crystal, space group, system, experiment, functional, remark, result
triclinic PdIn7V7O28(SO4), P1, -, -, r²SCANh, -, volume 13.3 Å³ per atom
Cs2LiAlAs2, P-4m2, -, -, HSE06, -, calculated least direct gap 1.14 eV; calculated band gap with spin-orbit coupling 1.02 eV
orthorhombic nickel copper germanide (NiCu17Ge2), Pmm2, -, -, r2SCAN, -, volume 11.7 Å³ per atom
tetragonal lead zirconium titanium oxide (Pb4Zr3TiO12), I4mm, H interstitial (H_i), -, "derived from HSE06, and from the study of a defect (r²SCAN, against HSE06's band edges, with one trapped carrier's self-interaction removed), and from the study of a defect (r²SCAN, against HSE06's band edges)", -, formation energy of H⁺ at hydrogen's donor level 1.30 eV
orthorhombic europium rhodium gallium germanide (EuRhGaGe), Pnma, -, -, r2SCAN, -, shear modulus 28 GPa; Young's modulus 75 GPa
tetragonal barium mercury telluride (Ba9Hg2Te9), I4/mmm, -, -, r2SCAN, -, electronic permittivity by r2SCAN 6.05
K2La5In2Te6, R-3m, -, -, r²SCAN+rVV10, -, formation energy -1.50 eV per atom
Ba3GeO, R-3c, -, -, r²SCAN+rVV10, -, volume 30.4 Å³ per atom
orthorhombic BeSiN2, Pna2_1, -, volume = 8.36 Å³/atom (diffraction), HSE06, -, volume 8.3 Å³ per atom
monoclinic RbCuGaAlS4, C2/c, S-site P (P_S), -, "the study of a defect (r²SCAN, along one configuration coordinate)", -, defect's Huang-Rhys factor 8.4
monoclinic platinum indium antimonide (PtIn32Sb31), Cm, -, -, RPBE, relaxed again to a volume 9% larger than its try's, adsorption energy of C by RPBE 3.96 eV
rhombohedral NaFe16Ge7O32, R3m, -, -, r²SCAN+U, -, formation energy -1.70 eV per atom
BeGeB2N4, I-4, (102) surface, -, r2SCAN, -, surface energy 2.34 J/m²
Ti5V4C6, C2/m, -, -, r2SCAN, -, density 5.15 g/cm³; energy above competing phases 34 meV/atom; cohesive energy 6.63 eV/atom; states at Fermi level 0.39 per eV per atom
rhombohedral Li12Ge2S5, R-3m, -, -, r²SCANh, -, calculated least direct gap 1.93 eV; calculated band gap with spin-orbit coupling 1.51 eV; density 2.14 g/cm³; energy above competing phases 14 meV/atom
tetragonal Ba16Y7PdMo8O48, I4/mmm, -, -, r²SCAN+U, -, volume 14.8 Å³ per atom
tetragonal GeSi8C9, I-4m2, -, -, DD-r²SCANH with spin-orbit coupling, -, calculated band gap 2.61 eV
tetragonal niobium arsenide (NbAs), I4_1md, -, "bulk modulus = 180 GPa (tetragonal, high-pressure XRD)", r²SCAN+rVV10, -, bulk modulus 176 GPa
Ti7Nb3MoB12C5, R3m, -, -, r2SCAN, -, magnetic moment 0.00 μB per atom
orthorhombic nickel phosphide (Ni3P2), Cmcm, -, -, r2SCAN, -, density 6.38 g/cm³; cohesive energy 4.57 eV/atom; states at Fermi level 0.559 per eV per atom
(11-1) monoclinic As2P2S7 surface, P2_1/c, -, -, r²SCAN+rVV10, -, surface energy 0.16 J/m²
orthorhombic samarium aluminum oxide (SmAlO3), Pnma, K interstitial (K_i), -, "r²SCAN, against HSE06's band edges", 4f levels left out, "defect's donor level, below the conduction-band bottom 1.43 eV; defect's deepest level, from the nearer band edge 1.43 eV"
tetragonal Zn2GaPN4, I-4, Zn-site Li (Li_Zn), -, "derived from HSE06, and from the study of a defect (r²SCAN, against HSE06's band edges, with one trapped carrier's self-interaction removed)", -, distance of the dopant's acceptor level from the nearer band edge 0.54 eV
hexagonal barium antimonide (Ba5Sb3), P6_3/mcm, -, -, r²SCAN+rVV10, -, volume 42.4 Å³ per atom
hexagonal cesium scandium fluoride (CsScF4), P-62m, -, -, r2SCAN, -, density 3.68 g/cm³; energy above competing phases 14 meV/atom; cohesive energy 5.26 eV/atom
(11-26) rhombohedral Ti5Fe2Ru8Sn2Si3 surface, R-3m, -, -, r²SCAN+rVV10, -, surface energy 2.89 J/m²
Fe2Cu, C2/m, -, -, r2SCAN, -, volume 11.7 Å³ per atom
hexagonal W4Si8N16F, P6_3mc, -, -, r2SCAN, -, magnetic moment 0.00 μB per atom
monoclinic cadmium beryllium telluride (CdBe4Te5), C2, -, -, r²SCAN+rVV10, -, density 5.33 g/cm³; energy above competing phases 27 meV/atom; cohesive energy 3.38 eV/atom
BaFe2As2, I4/mmm, (001) surface, -, r2SCAN, -, surface energy 0.67 J/m²
rhombohedral scandium iridium oxide (Sc6IrO12), R-3, -, -, r2SCAN, -, formation energy -3.20 eV per atom
trigonal lanthanum zirconium nitride (LaZr2N3), P-3m1, (10-12) surface plane, -, r2SCAN, -, surface energy 1.29 J/m²